Computed values

[r²SCAN] Fe2Pt5 [C2/c]: atomic volume = 15 Å^3/atom
[r²SCAN+U] BeNi7Al16O32 [Cm]: site magnetic moment (max.) = 1.68 μB, magnetisation μ0M = 0.04 T, FM stabilisation energy against the most favourable competing order = -2 meV per magnetic atom
[r²SCAN] CaPb3 [Pm-3m]: magnetization M = 0.0 μB per atom
[r²SCAN+rVV10] NaBa2Ta3O9 [P-3m1]: bulk modulus = 205 GPa
[r²SCAN] tetragonal WSi2 [I4/mmm]: atomic volume = 13 Å^3/atom [experiment: volume 13.48 Å³/atom (diffraction)]
[r²SCAN+rVV10] Ga4GeAs2Te [I-42m], (103) surface: γ_surf = 0.8 J m-2
[r²SCAN] TlGaTe2 [I4/mcm]: atomic volume = 32 Å^3/atom [experiment: volume 30.48 Å³/atom (diffraction)]
[r²SCAN] LiCuIn2Te4 [I-4]: ΔHf = -0.6 eV/atom
[r²SCAN] Sc9Ge3N5 [P-62m]: atomic volume = 15 Å^3/atom
[the study of a molecule's splitting in DFT (r²SCAN, on a path from the gas that only a learned potential relaxed)] Hf3TaGa2 [Fmm2], (111) surface (remark: on the second side of (111)): r2SCAN H2(g) dissociative chemisorption barrier = 0 eV
[r²SCAN+rVV10] Zn3In2Te6 [C2]: D_calc = 5.71 g/cm^3, energy relative to competing phases = 14 meV atom⁻¹, cohesive energy per atom = 2.79 eV/atom
[r²SCAN with the RPA's correction] L12 CoPt3, neutral Co vacancy defect: RPA-corrected E_f(V_Co) = 1.51 eV